DFT (PBEsol) gives W3Cu (Pm-3m) an average volume per atom of 14.6 Å³/atom.
In experiments on unstrained SiC (P63mc), the volume is 10.34 Å³/atom (diffraction). DFT (LDA) gives 2H-silicon carbide (+2.4% uniaxial deformation along [0001]) an average volume per atom of 10.3 Å³/atom.
DFT (PBEsol) predicts that LaPd2Ge2 (I4/mmm) has an average volume per atom of 19.0 Å³/atom.
In experiments on ScAs (Fm-3m), the volume is 20.39 Å³/atom (diffraction). DFT (PBE) predicts that rock-salt ScAs (Fm-3m) has an average volume per atom of 20.7 Å³/atom.
DFT (PBEsol) gives InB3N4 (P-43m) an average volume per atom of 8.0 Å³/atom.
When LaP (Fm-3m) is measured, the volume is 27.34 Å³/atom (diffraction). DFT (PBE) gives rock-salt lanthanum phosphide (Fm-3m) an average volume per atom of 27.7 Å³/atom.
DFT (PBEsol) predicts that ordered In0.5Al0.5N (R3m) has an average volume per atom of 12.9 Å³/atom.
Measurements on Ca3GeN (Pm-3m) find a volume of 21.53 Å³/atom (diffraction). SevenNet-l3i5 (machine-learned potential) predicts that Ca3GeN (Pm-3m) has an average volume per atom of 22.5 Å³/atom.
MACE-MPA-0 (machine-learned potential) predicts that InCu (P4/nmm) has an average volume per atom of 18.3 Å³/atom.
DFT (PBE) gives B2AsSb (P-4m2) an average volume per atom of 16.2 Å³/atom.
As measured, ZrH2 (I4/mmm) at ambient pressure has a volume of 9.13 Å³/atom (diffraction). DFT (PBEsol) gives epsilon-ZrH2 (I4/mmm) (at 15 GPa) an average volume per atom of 8.1 Å³/atom.
DFT (PBEsol) predicts that AlB2-type niobium diboride has an average volume per atom of 9.1 Å³/atom.
In experiments on Sn (I41/amd), the volume is 27.05 Å³/atom (diffraction). GFN1-xTB (tight binding) predicts that white tin (tin) has an average volume per atom of 22.2 Å³/atom.
When Ir (Fm-3m) is measured, the volume is 14.15 Å³/atom (diffraction). DFT (PBEsol) predicts that iridium has an average volume per atom of 14.1 Å³/atom.
DFT (PBEsol) gives tantalum phosphide (I41md) an average volume per atom of 15.5 Å³/atom.
PET-OMAD-S (machine-learned potential) gives ordered Cs0.75Rb0.25H (Pm-3m) an average volume per atom of 29.4 Å³/atom.
DFT (LDA) predicts that full-Heusler TiPd2Sn has an average volume per atom of 15.8 Å³/atom.
Experiment gives CuI (P63mc) a volume of 28.51 Å³/atom (diffraction). DFT (PBEsol) gives wurtzite copper iodide an average volume per atom of 26.2 Å³/atom.
DFT (PBE) gives WTaSi (Ima2) an average volume per atom of 15.4 Å³/atom.
DFT (PBEsol) predicts that Nb2C (P-3m1) (at 12 GPa) has an average volume per atom of 13.2 Å³/atom.
Measurements on unstrained WC (P-6m2) find a volume of 10.38 Å³/atom (diffraction). MACE-MPA-0 (machine-learned potential) predicts that hexagonal WC (P-6m2) (+1.2% uniaxial strain along [0001]) has an average volume per atom of 10.3 Å³/atom.
As measured, unstrained GaAs (F-43m) has a volume of 22.59 Å³/atom (diffraction). GFN1-xTB (tight binding) gives gallium(III) arsenide (-1.5% uniaxial deformation along [110]) an average volume per atom of 23.9 Å³/atom.
As measured, unstrained BPO4 (I-4) has a volume of 10.38 Å³/atom (diffraction). PET-OMat-S (machine-learned potential) predicts that cristobalite-type boron phosphate ((001) in-plane biaxial strain of +1%) has an average volume per atom of 11.2 Å³/atom.
Experimentally, BN (F-43m) at ambient pressure has a volume of 5.91 Å³/atom (diffraction). rev-vdW-DF2 gives BN (Fmm2) (at 2 GPa) an average volume per atom of 8.6 Å³/atom.